[HSEsol] orthorhombic HfRh₅ (Cmmm): calculated band gap = 0.00 eV
[v2-sregTM] Al4CO4 (Cmc21), -0.5% uniaxial strain along [100]: E_onset (α = 10 μm⁻¹) = 5.216 eV, power reflection coefficient at 589 nm = 9.280 %, refractive index at 589 nm = 1.876, k at 589 nm = 0.000, refractive index at 193 nm = 2.442, k at 193 nm = 0.773; vs expt.: unstrained Al4CO4 (orthorhombic): refractive index 2.01 (at 589 nm, greatest principal value)
[MS2] TiMnRhGe (F-43m): formation energy from the elements = -0.72 eV per atom
[PBEsol] RuAgF6 (P-31c), at 5 GPa: conduction-band effective mass = 1.97 m0
[vdW-DF2] Mg7In (P-6m2): mean atomic volume = 23.4 Å3/atom
[WC] tetragonal Ba₂CdH₆ (I4/mmm): formation energy from the elements = -0.50 eV per atom
[r²SCAN] Ti5WMn4 (P4/mmm): mean atomic volume = 13.6 Å3/atom
[MACE-MPA-0 (machine-learned potential)] tetragonal Ag₅Zn₂ (I4/mmm): c44 = 37.24 GPa, Poisson's ratio (Voigt–Reuss–Hill average) = 0.362, speed of sound (longitudinal, polycrystalline) = 3.417 km s⁻¹, vt (polycrystal) = 1.589 km s⁻¹, Debye temperature from elastic wave velocities = 207.1 K
[TASK] cubic Rb₃CoH₆ (Fm3̄m), under biaxial strain of +2.4% in the (111) plane, other dimensions fixed: calculated Eg^dir = 2.890 eV
[evGW0@r2SCAN] CdZn3GeO6 (R3m): calculated Eg^dir = 1.299 eV
[r²SCAN] Sc5Sb4Se (Immm): formation energy from the elements = -1.27 eV per atom
[r²SCAN] tetragonal ordered Hf₀.₂Zr₀.₈Zn (P4/mmm), +0.8% uniaxial deformation along [100]: mean atomic volume = 18.2 Å3/atom
[PBEsol] Ba2FeF6 (I4/mmm): formation energy from the elements = -3.21 eV per atom
[PBEsol] tetragonal Mg₂PdAl (P4/mmm): mean atomic volume = 16.7 Å3/atom
[PBEsol] hexagonal BaAu₂Si (P6₃/mmc): density = 9.698 g/cm3, nearest-neighbor distance averaged over all atoms = 2.806 Å, a-axis length = 4.395 Å, unit-cell parameter c = 11.45 Å, mean Au-site bond distance (CN = 6) = 2.733 Å
[PBEsol] tetragonal MoPt₃Cu₂ (P4/mmm), ε_biax = +1% in the (001) plane: mean atomic volume = 13.8 Å3/atom
[LC-ωPBE] SrVAsO6 (P312), on the lattice of BaVAsO6: calculated band gap = 8.52 eV
[PBEsol] rhombohedral Al₂PbZrO₆ (R3), R3 chemical order, 100% hetero-pairs: mean atomic volume = 10.7 Å3/atom
[HSE06] LaY3Si4 (Cm), Cm order with 44% unlike pairs (remark: doubtful: it includes the strain energy of another functional's geometry): formation energy from the elements = -0.86 eV per atom
[r²SCAN] tetragonal RbAuF₄ (P4/mmm), at a pressure of 10 GPa: mean atomic volume = 16.8 Å3/atom; vs expt.: RbAuF4 (I4/mcm) at ambient pressure: volume 18.86 Å³/atom (diffraction)
[PBEsol] monoclinic LaAl₄ScO₉ (Cm) (remark: doubtful): reciprocal of the direction-averaged inverse hole effective mass = 3.547 m0
[PBEsol] Mo3Mg (Pm-3n), on the lattice of Mo3Zn: density of states N(E) averaged over approximately EF ± 0.2 eV = 0.779 states/eV per atom, GH = 105.9 GPa, VRH-averaged elastic modulus E = 278.7 GPa, c11 = 461.0 GPa, c12 = 148.3 GPa, c44 = 81.20 GPa
[MACE-MPA-0 (machine-learned potential)] Cr3Se4 (R-3): bulk elastic modulus = 21 GPa
[vdW-DF2] C10H18Br2N4S2Sn (P-1), +2.4% uniaxial strain along [010] (remark: doubtful: the cells may differ in a second way, such as a distortion that only some of them made, so their differences needn't come from the stated change): reciprocal of the direction-averaged inverse hole effective mass = 4.478 m0